Calculated properties

| Crystal | Symmetry | Functional | Volume [Å³/atom] | experiment |
|---|---|---|---|---|
| Rb2ZnGe | Cmcm | DFT (r2SCAN) | 34.7 | - |
| SrIr₂Al₁₀ | Cmcm | DFT (r2SCAN) | 16.5 | - |
| SrZn₂Al | Cmcm | DFT (r2SCAN) | 22.3 | - |
| Y₂Ag₅Zn₅ | Pmmm | DFT (r2SCAN) | 18.3 | - |
| B8O | P21/m | DFT (r2SCAN) | 7.4 | - |
| LiCdMnCl6 | P42nm | r²SCAN+U | 23.3 | - |
| Ag₂PdF₅ | Immm | DFT (r2SCAN) | 14.1 | - |
| Zr₂Ta₄Zn₃C₃ | C2/c | DFT (r2SCAN) | 14.8 | - |
| La₂PdZn₂ | C2/m | DFT (r2SCAN) | 23.8 | - |
| La₃PtSi₃ | Imm2 | DFT (r2SCAN) | 24.5 | - |
| Co₂Mn₃Ti(PO₄)₆ | P1 | r²SCAN+U | 11.9 | - |
| Tl₂OsI₂Br₄ | C2/m | r²SCAN+rVV10 | 31.6 | - |
| Mg₅AgGa₂ | Pbam | DFT (r2SCAN) | 19.3 | - |
| Gd₂ReO₅ | P4/n | DFT (r2SCAN) | 13.1 | volume = 13.13 Å³/atom (diffraction) |
| NaInW₂O₈ (sodium indium double tungstate) | P2/c | DFT (r2SCAN) | 12.3 | volume = 12.27 Å³/atom (diffraction) |
| Cu₂AlCl₆ | P1̄ | r²SCAN+U+rVV10 | 24.2 | - |